First-principles data

Crystal  Space group  System  Theory  Remark  Result  experimental value
cuprous chromite  Cmcm  neutral copper monovacancy, 32-atom cell  HSE06  -  theoretical widest gap near the Fermi level 2.542 eV; theoretical gap between filled and empty levels 0.000 eV; net spin moment of the cell 1 μB; largest spin moment on one atom 2.844 μB  undoped CuCrO2 (R-3m): band gap 3.2 eV
CsC2O2  C2/m  -  HSE06  doubtful: it relaxed to a cell whose proportions differ from the given one's by over 8%  theoretical widest gap near the Fermi level 4.284 eV; theoretical gap between filled and empty levels 4.284 eV  -
Au3SnP7  P21/m  tellurium-for-phosphorus substitution (site 3 of 4), 1 in 28  HSE06  -  theoretical widest gap near the Fermi level 0.287 eV; theoretical gap between filled and empty levels 0.000 eV  -
perovskite YGaO3  Pnma  barium-for-yttrium substitution, 1 in 8  PBEsol  -  theoretical widest gap near the Fermi level 3.541 eV; theoretical gap between filled and empty levels 0.000 eV  -
ScAl2N3  Cm  -  SCAN  -  theoretical widest gap near the Fermi level 3.874 eV; theoretical gap between filled and empty levels 3.874 eV  -
CsKAs2P  Fmmm  sulfur-for-arsenic substitution, 1 in 12  HSE06  doubtful  theoretical widest gap near the Fermi level 0.506 eV  -
ordered ZnS0.25Se0.75  Amm2  boron-for-zinc substitution (next to 4 Se), 1 in 16  r2SCAN  -  theoretical widest gap near the Fermi level 1.928 eV; theoretical gap between filled and empty levels 0.000 eV  -
AlBAs2  P-4m2  -  vdW-DF-cx  -  theoretical widest gap near the Fermi level 0.698 eV; theoretical gap between filled and empty levels 0.698 eV  -
GaPSSe3  P1  Te substituting for S, 1 in 6  HSE06  -  theoretical widest gap near the Fermi level 2.372 eV; theoretical gap between filled and empty levels 2.372 eV  -
cation-ordered rock-salt lithium orthoniobate  -  strontium-for-niobium substitution, 1 in 4  evGW0@r2SCAN  doubtful  theoretical widest gap near the Fermi level 3.234 eV  -
ScSbNi2O6  R3  germanium-for-nickel substitution (site 2 of 2), 1 in 8  DD-RSH-CAM  -  theoretical widest gap near the Fermi level 3.172 eV; theoretical gap between filled and empty levels 3.172 eV; net spin moment of the cell 2 μB; largest spin moment on one atom 1.818 μB  -
rhombohedral bismuth triselenide  -  antimony-for-bismuth substitution, 1 in 14  HSE06+D3(BJ)  -  theoretical widest gap near the Fermi level 0.802 eV; theoretical gap between filled and empty levels 0.802 eV  undoped Bi2Se3 (R-3m): band gap 0.3 eV (298 K)
MgPb4Se5  C2/m  -  r2SCAN0  -  theoretical widest gap near the Fermi level 1.482 eV; theoretical gap between filled and empty levels 1.482 eV  -
Mg3BN3  P4/mmm  Be substituting for Mg (4-fold site), 1 in 12  HSE06  -  theoretical widest gap near the Fermi level 1.437 eV; theoretical gap between filled and empty levels 1.437 eV  -
Ga12Al9Ge2P19  P3  far pair  HSE06  -  theoretical widest gap near the Fermi level 1.900 eV; theoretical gap between filled and empty levels 0.000 eV  -
In7GaP4As4  Pmm2  neutral P interstitial, 32-atom cell  PBE0  -  theoretical widest gap near the Fermi level 1.458 eV; theoretical gap between filled and empty levels 1.458 eV; net spin moment of the cell 1 μB; largest spin moment on one atom 0.162 μB  -
ordered Cd0.5Zn0.5S0.25Se0.75  R3m  bromine-for-selenium substitution (next to 4 Zn), 1 in 12  r2SCAN+D3(BJ)  -  theoretical widest gap near the Fermi level 1.007 eV; theoretical gap between filled and empty levels 0.000 eV  -
CaMo6Te6  P-6  neutral calcium on the molybdenum site (site 1 of 2), 26-atom cell  HSE06  -  theoretical widest gap near the Fermi level 0.754 eV; theoretical gap between filled and empty levels 0.754 eV  -
PbBi2SnO6  R-3  neutral tin on the lead site, 40-atom cell  OFR2  -  theoretical widest gap near the Fermi level 1.120 eV; theoretical gap between filled and empty levels 1.120 eV  -
Sc4H11F  Cm  neutral interstitial oxygen atom, 32-atom cell  r2SCANh  -  theoretical widest gap near the Fermi level 1.138 eV; theoretical gap between filled and empty levels 1.138 eV  -
AlSnO3  P-31m  cadmium-for-aluminum substitution, 1 in 6  mBEEF  -  theoretical widest gap near the Fermi level 1.903 eV; theoretical gap between filled and empty levels 0.000 eV  -
wurtzite-stannite MgCu2SiS4  -  chromium-for-copper substitution, 1 in 8  HSE06  -  theoretical widest gap near the Fermi level 2.067 eV; theoretical gap between filled and empty levels 2.067 eV; net spin moment of the cell 5 μB; largest spin moment on one atom 3.999 μB  undoped MgCu2SiS4 (orthorhombic, Pmn21): band gap 3.2 eV
platinum diselenide  -  aluminum-for-platinum substitution in a sheet, 1 in 12  HSE06  -  theoretical widest gap near the Fermi level 1.806 eV; theoretical gap between filled and empty levels 0.000 eV  -
rock-salt calcia  Fm-3m  -  rVV10  -  theoretical widest gap near the Fermi level 3.570 eV; theoretical gap between filled and empty levels 3.570 eV  band gap 6.9 eV (direct, from optical data)
ordered Cs0.6Li0.4Br  Imm2  -  HSE06  -  theoretical widest gap near the Fermi level 5.503 eV; theoretical gap between filled and empty levels 5.503 eV  -
ordered Sc0.5Al0.5N  Pm  phosphorus-for-nitrogen substitution (site 3 of 6), 1 in 12  B3PW91  -  theoretical widest gap near the Fermi level 1.611 eV; theoretical gap between filled and empty levels 1.611 eV  -
CaV2O6  C2/m  -  AK13  -  theoretical widest gap near the Fermi level 3.176 eV; theoretical gap between filled and empty levels 3.176 eV  -
silver vanadium oxide  P-1  zirconium-for-vanadium substitution (site 2 of 2), 1 in 8  HSE06  doubtful: the cells may differ in a second way, such as a distortion that only some of them made, so their differences needn't come from the stated change  theoretical widest gap near the Fermi level 2.002 eV; theoretical gap between filled and empty levels 2.002 eV  Ag2V4O11 (C2/m): band gap 2.0 eV (nanostructure, diffuse reflectance)
Bi3GaO6  P21/c  nitrogen-for-oxygen substitution (site 2 of 3), 1 in 24  DSH  doubtful  theoretical widest gap near the Fermi level 2.066 eV  -
CaLa2Se4  P2/m  silver-for-calcium substitution, 1 in 4  r2SCAN+rVV10  -  theoretical widest gap near the Fermi level 1.690 eV; theoretical gap between filled and empty levels 0.000 eV  -
chalcopyrite magnesium silicon phosphide  -  -  LDA  -  theoretical widest gap near the Fermi level 1.330 eV; theoretical gap between filled and empty levels 1.330 eV  band gap 2.34 eV (chalcopyrite, UV-vis-NIR transmittance)
PbBi3Fe3TiO12  P1  neutral lead on the bismuth site (site 2 of 3), 40-atom cell  N12-SX  not the ground state; doubtful  theoretical widest gap near the Fermi level 1.674 eV  -